First-principles data

When Ca₂PH in No. 187 (at a pressure of 6 GPa) is calculated with PET-MAD-S 1.6 (machine-learned potential), the V/N is 23.6 Å³ per atom. We ran PET-OMat-S (machine-learned potential) on ordered Cd₀.₅Zn₀.₅Te in No. 166 and found that its V/N is 26.5 Å³ per atom. We ran DFT (PBE) on LiPrTl₂ in No. 166 ((10-10)-plane biaxial strain: -1.2%) and found that its V/N is 26.0 Å³ per atom. We ran PET-OMat-S (machine-learned potential) on TaCrMo₂P₄ in No. 25 and found that its V/N is 14.3 Å³ per atom. We ran DFT (PBE) on La₃GdPt₄Bi₄ in No. 215 (+0.75% uniaxial strain parallel to [001]) and found that its V/N is 27.8 Å³ per atom. We ran DFT (PBE) on InGaPAs in No. 160 and found that its V/N is 25.1 Å³ per atom. When GaAlO₃ in No. 160 is calculated with DFT (PBEsol), the V/N is 9.6 Å³ per atom. When PbCdSSe in No. 160 (-2% uniaxial strain parallel to [0001]) is calculated with revTPSS, the V/N is 24.3 Å³ per atom. We ran PBE+U on Ba₂FeF₆ in No. 64 and found that its V/N is 16.0 Å³ per atom. When PtCoO₂ delafossite is calculated with DFT (PBEsol), the V/N is 10.1 Å³ per atom. When TiTaGe2 in Pmm2 (+3.6% biaxial strain in the (001) plane) is calculated with DFT (PBEsol), the V/N is 16.6 Å³ per atom. When Li₂TaSbO₆ in No. 146 ((11-20)-plane biaxial strain: -1.2%) is calculated with SevenNet-0 (machine-learned potential), the V/N is 10.6 Å³ per atom. We ran PET-MAD-S 1.6 (machine-learned potential) on In₃AlN₃As in No. 47 and found that its V/N is 14.3 Å³ per atom. When Y₂TaNbO₈ in No. 5 is calculated with DFT (PBEsol), the V/N is 12.1 Å³ per atom. We ran PET-OMat-S (machine-learned potential) on LaNi₂Ge₂ in No. 139 (-0.5% uniaxial strain parallel to [001]) and found that its V/N is 17.5 Å³ per atom. We ran DFT-LDA on ordered Hf₀.₂₅Ti₀.₇₅Si in No. 6 and found that its V/N is 14.8 Å³ per atom. When FePd₆Au in No. 123 ((110)-plane biaxial strain: +1%) is calculated with EAM (force field), the V/N is 14.8 Å³ per atom. When InGa₃AlAs₅ in No. 44 (Imm2 chemical order, 20% hetero-pairs) is calculated with GFN1-xTB (tight binding), the V/N is 23.7 Å³ per atom. When Pt₃Se₄Te₂ in No. 12 (at a pressure of 0.5 GPa) is calculated with DFT (PBE), the V/N is 22.9 Å³ per atom. When Ni₃Ag₂CuSn₂ in No. 25 ((001)-plane biaxial strain: +1%) is calculated with DFT-LDA, the V/N is 14.2 Å³ per atom. We ran MACE-MPA-0 (machine-learned potential) on Fe₂Ni in No. 139 and found that its V/N is 11.6 Å³ per atom. We ran EAM (force field) on AgCu2Al in P-6m2 and found that its V/N is 14.6 Å³ per atom. We ran DFT (PBE) on Pt in Fm-3m and found that its V/N is 15.6 Å³ per atom. Experimentally, Pt (Fm-3m) has a volume of 15.08 Å³/atom (diffraction). We ran PET-OMat-S (machine-learned potential) on B2 NiMn and found that its V/N is 12.4 Å³ per atom. As measured, it has a volume of 13.23 Å³/atom (diffraction). We ran PET-OMat-S (machine-learned potential) on Tl₂Ga₂SbBi₃ in No. 6 and found that its V/N is 30.9 Å³ per atom. We ran PBE+U on V₃ZnO₆ in No. 65 and found that its V/N is 11.2 Å³ per atom. When ordered Ge₀.₁₈₇₅Si₀.₈₁₂₅ in No. 8 (+2% uniaxial strain parallel to [100]) is calculated with Tersoff (force field), the V/N is 20.7 Å³ per atom. We ran DFT (PBE) on gamma-TiCu in P4/nmm and found that its V/N is 14.5 Å³ per atom. Measurements on it find a volume of 14.22 Å³/atom (diffraction). We ran DFT (PBEsol) on NiSi2 in Fm-3m (-4.5% uniaxial strain along [001]) and found that its V/N is 13.0 Å³ per atom. In the lab, unstrained NiSi2 (Fm-3m) shows a volume of 13.17 Å³/atom (diffraction). We ran DFT (PBE) on CuPt-ordered In₀.₅Ga₀.₅As ((0001)-plane biaxial strain: -1%) and found that its V/N is 26.3 Å³ per atom. We ran DFT (PBE) on Ga₅AlN₆ in No. 8 and found that its V/N is 11.7 Å³ per atom. When DyFeCo₄ in No. 187 is calculated with SevenNet-l3i5 (machine-learned potential), the V/N is 13.9 Å³ per atom.